| Formula | Symmetry | Case | Method | Result | observed |
|---|---|---|---|---|---|
| intermetallic Cu5AgNi2 | I4/mmm | - | PBEsol | elastic constant C33 204.5 GPa; elastic constant C44 93.91 GPa; Poisson's ratio (Hill average) 0.348; longitudinal speed of sound in a polycrystal 5.107 km/s; transverse speed of sound in a polycrystal 2.465 km/s; elastic Debye temperature 363.1 K | - |
| GaAlSe2 | P-6m2 | - | HSE06+D3 | elastic constant C33 22.02 GPa; elastic constant C44 4.79 GPa; Poisson's ratio (Hill average) 0.251 | - |
| ThSi2-type BaGe2 | I41/amd | - | PBEsol | elastic constant C33 97.12 GPa; elastic constant C44 21.76 GPa; Poisson's ratio (Hill average) 0.273; longitudinal speed of sound in a polycrystal 3.691 km/s; transverse speed of sound in a polycrystal 2.063 km/s; elastic Debye temperature 227.0 K | - |
| intermetallic Y4PdAu2Zn | R-3m | fixed Y4PdCu2Zn cell | r2SCAN | elastic constant C33 169.0 GPa; elastic constant C44 37.24 GPa; Poisson's ratio (Hill average) 0.340; longitudinal speed of sound in a polycrystal 4.249 km/s; transverse speed of sound in a polycrystal 2.095 km/s; elastic Debye temperature 252.2 K | - |
| BaLuTe2F | P4/mmm | - | r2SCAN | elastic constant C33 139.0 GPa; elastic constant C44 18.40 GPa; Poisson's ratio (Hill average) 0.255; longitudinal speed of sound in a polycrystal 3.771 km/s; transverse speed of sound in a polycrystal 2.162 km/s; elastic Debye temperature 228.4 K | - |
| Hf5Zn2Al | I4/mmm | - | HSE06 | elastic constant C33 131.8 GPa; elastic constant C44 80.57 GPa; Poisson's ratio (Hill average) 0.291; longitudinal speed of sound in a polycrystal 3.944 km/s; transverse speed of sound in a polycrystal 2.140 km/s; elastic Debye temperature 264.5 K | - |
| Ta6VCrMn8 | I4/mmm | - | PBEsol | elastic constant C33 484.7 GPa; elastic constant C44 79.85 GPa; Poisson's ratio (Hill average) 0.315; longitudinal speed of sound in a polycrystal 5.631 km/s; transverse speed of sound in a polycrystal 2.926 km/s; elastic Debye temperature 412.4 K | - |
| intermetallic Pt2AgCu3 | P4/mmm | - | HSE06 | elastic constant C33 157.7 GPa; elastic constant C44 87.73 GPa; Poisson's ratio (Hill average) 0.349; longitudinal speed of sound in a polycrystal 4.044 km/s; transverse speed of sound in a polycrystal 1.945 km/s; elastic Debye temperature 270.4 K | - |
| zirconium titanium platinum silicide ZrTiPt2Si2 | P-4m2 | - | HSE06 | elastic constant C33 254.1 GPa; elastic constant C44 92.49 GPa; Poisson's ratio (Hill average) 0.309; longitudinal speed of sound in a polycrystal 5.544 km/s; transverse speed of sound in a polycrystal 2.913 km/s; elastic Debye temperature 372.1 K | - |
| ScCrC2 | P4/nmm | - | r2SCAN | elastic constant C33 489.5 GPa; elastic constant C44 71.55 GPa; Poisson's ratio (Hill average) 0.300; longitudinal speed of sound in a polycrystal 8.342 km/s; transverse speed of sound in a polycrystal 4.455 km/s; elastic Debye temperature 678.9 K | - |
| barium ruthenium magnesium nitride Ba2RuMgN | P4/mmm | - | r2SCAN | elastic constant C33 241.4 GPa; elastic constant C44 23.82 GPa; Poisson's ratio (Hill average) 0.291; longitudinal speed of sound in a polycrystal 4.072 km/s; transverse speed of sound in a polycrystal 2.210 km/s; elastic Debye temperature 246.3 K | - |
| strontium molybdate | I4_1/amd | - | HSE06 | elastic constant C33 144.2 GPa; elastic constant C44 23.40 GPa; Poisson's ratio (Hill average) 0.336; longitudinal speed of sound in a polycrystal 4.824 km/s; transverse speed of sound in a polycrystal 2.399 km/s; elastic Debye temperature 312.4 K | SrMoO4 (I41/a): Poisson's ratio 0.278 (298 K, Hill average from single-crystal elastic constants, ultrasonic pulse), longitudinal speed of sound 5.079 km/s (Hill average from single-crystal elastic constants, ultrasonic pulse), transverse speed of sound 2.712 km/s (Hill average from single-crystal elastic constants, ultrasonic pulse); SrMoO4 (scheelite, I41/a): Debye temperature 252 K (from elastic constants) |
| RaAgSF | P4/nmm | - | PBEsol | elastic constant C33 75.28 GPa; elastic constant C44 32.85 GPa; Poisson's ratio (Hill average) 0.308; longitudinal speed of sound in a polycrystal 3.539 km/s; transverse speed of sound in a polycrystal 1.863 km/s; elastic Debye temperature 223.4 K | - |
| Hf2AlC MAX phase | P63/mmc | - | PBEsol | elastic constant C33 268.4 GPa; elastic constant C44 108.2 GPa; Poisson's ratio (Hill average) 0.193; longitudinal speed of sound in a polycrystal 5.376 km/s; transverse speed of sound in a polycrystal 3.316 km/s; elastic Debye temperature 429.7 K | - |
| Ti6PdSe2 | P-62m | on the lattice of Zr6PdSe2 | PBEsol | elastic constant C33 90.58 GPa; elastic constant C44 30.50 GPa; Poisson's ratio (Hill average) 0.224; longitudinal speed of sound in a polycrystal 4.112 km/s; transverse speed of sound in a polycrystal 2.454 km/s; elastic Debye temperature 300.5 K | - |
| WTaS4 | P-6m2 | - | rev-vdW-DF2 | elastic constant C33 56.52 GPa; elastic constant C44 12.17 GPa; Poisson's ratio (Hill average) 0.247 | - |
| SnGe2Si13 | P-42m | - | r2SCAN | elastic constant C33 153.0 GPa; elastic constant C44 75.69 GPa; Poisson's ratio (Hill average) 0.212; Vickers hardness (empirical estimate) 9.566 GPa; longitudinal speed of sound in a polycrystal 7.504 km/s; transverse speed of sound in a polycrystal 4.534 km/s | - |
| NbCoSi | R-3m | - | HSE06 | elastic constant C33 330.3 GPa; elastic constant C44 100.5 GPa; Poisson's ratio (Hill average) 0.290; longitudinal speed of sound in a polycrystal 6.915 km/s; transverse speed of sound in a polycrystal 3.760 km/s; elastic Debye temperature 507.7 K | - |
| intermetallic TaIr3Al2 | P4/mmm | - | SG4 | elastic constant C33 418.2 GPa; elastic constant C44 164.9 GPa; Poisson's ratio (Hill average) 0.273; longitudinal speed of sound in a polycrystal 5.399 km/s; transverse speed of sound in a polycrystal 3.019 km/s; elastic Debye temperature 414.2 K | - |
| cobalt monogermanide | P6/mmm | - | r2SCAN | elastic constant C33 356.7 GPa; elastic constant C44 96.64 GPa; Poisson's ratio (Hill average) 0.252; longitudinal speed of sound in a polycrystal 6.271 km/s; transverse speed of sound in a polycrystal 3.609 km/s; elastic Debye temperature 501.6 K | CoGe (P213): Debye temperature 403 K (calorimetric, T^3 term of the low-temperature heat capacity) |
| NbW6Al | R-3m | - | PBEsol | elastic constant C33 451.0 GPa; elastic constant C44 96.71 GPa; Poisson's ratio (Hill average) 0.325; longitudinal speed of sound in a polycrystal 5.077 km/s; transverse speed of sound in a polycrystal 2.587 km/s; elastic Debye temperature 344.4 K | - |
| intermetallic Ir2RhAl4 | R-3m | - | PBEsol | elastic constant C33 289.5 GPa; elastic constant C44 67.79 GPa; Poisson's ratio (Hill average) 0.313; longitudinal speed of sound in a polycrystal 5.561 km/s; transverse speed of sound in a polycrystal 2.904 km/s; elastic Debye temperature 395.0 K | - |
| Sb6TeO12 | R-3 | - | r2SCAN | elastic constant C33 101.6 GPa; elastic constant C44 11.28 GPa; Poisson's ratio (Hill average) 0.283; longitudinal speed of sound in a polycrystal 2.587 km/s; transverse speed of sound in a polycrystal 1.423 km/s; elastic Debye temperature 184.6 K | - |
| CdGeTeO6 | P312 | - | HSE06 | elastic constant C33 151.2 GPa; elastic constant C44 39.52 GPa; Poisson's ratio (Hill average) 0.307; longitudinal speed of sound in a polycrystal 5.868 km/s; transverse speed of sound in a polycrystal 3.097 km/s; elastic Debye temperature 450.1 K | - |